PBEsol+SOC predicts that tetragonal Mn2FeSn (space group P4/mmm) has a net moment of 1.53 μB/atom. In experiments on Mn2FeSn (alloy, P63/mmc), the saturation moment per atom is 1.045 μB (5 K, neutron powder diffraction).

r2SCAN+rVV10 predicts that monoclinic MoSn2S4Se2 (space group C2/m) (+2% (001) biaxial strain, out-of-plane dimension fixed) has a net moment of 0.22 μB/atom.

r2SCAN meta-GGA predicts that gupeiite (triiron silicide) (-1.5% strain applied along the [111] axis) has a net moment of 1.62 μB/atom. As measured, unstrained Fe3Si (D0_3 (AlFe3 type), Fm-3m) has a saturation moment per atom of 1.21 μB (6.5 K).

revTPSS gives monoclinic RbReO3Cl (space group P2_1/m) a net moment of 0.07 μB/atom.

GGA-PBEsol gives monoclinic ScV2O6 (space group C2/m) a net moment of 0.11 μB/atom.

r2SCAN meta-GGA predicts that cubic Ir7Ni (space group Fm-3m) (-1.5% strain applied along the [110] axis) has a net moment of 0.32 μB/atom.

rVV10 predicts that monoclinic TiCr2S6 (space group C2/m) has a net moment of 0.48 μB/atom.

AM05 gives CrPt2Ga (space group P4/mmm) a net moment of 0.00 μB/atom.

r2SCAN meta-GGA predicts that BiGa2FeO6 (space group R3) (remark: not the ground state) has a net moment of 0.50 μB/atom.

TASK predicts that orthorhombic ErSeBr (space group Pmmn) (remark: not the ground state) has a net moment of 1.00 μB/atom.

TM gives rhombohedral Na2MnTeO6 (space group R3) (↑↓↑↓ spin stacking of (10-10) planes) a net moment of 0.00 μB/atom.

BEEF-vdW gives cubic NiCo2 (space group Fd-3m) a net moment of 1.37 μB/atom.

MS-B86bl predicts that ErPdAs (space group F-43m) has a net moment of 0.97 μB/atom.

r2SCAN meta-GGA predicts that hexagonal FeCN2 (iron carbodiimide) (space group P-6m2) has a net moment of 0.00 μB/atom.

r2SCAN meta-GGA predicts that rhombohedral Co4NiAg3 (space group R-3m) has a net moment of 0.97 μB/atom.

r2SCAN+rVV10 predicts that monoclinic MnPdSeS3 (space group Cm) has a net moment of 0.49 μB/atom.

AM05+U+SOC predicts that rhombohedral La6IrO12 (space group R-3) has a net moment of 0.13 μB/atom.

r2SCAN+SOC predicts that orthorhombic FePd3B4 (space group Pmm2) (up-up-down magnetic order) has a net moment of 0.07 μB/atom.

DD-r2SCANH gives trigonal Ba3HfTiMnO9 (space group P3m1) a net moment of 0.20 μB/atom.

DFT-LDA gives tetragonal Ru2CoAl2 (space group I4/mmm) a net moment of 0.50 μB/atom.

HSE12 predicts that monoclinic Co2Ru4Ni6Cu3 (space group C2/m) has a net moment of 0.92 μB/atom.

HSE06 hybrid DFT gives L12 triiron aluminide a net moment of 1.92 μB/atom. When Fe3Al (Fm-3m) is measured, the saturation moment per atom is 1.3 μB.

MS0 gives CaNi4O8 (space group R-3m) a net moment of 0.15 μB/atom.

HLE16 gives trigonal KMnVF6 (space group P312) a net moment of 0.78 μB/atom.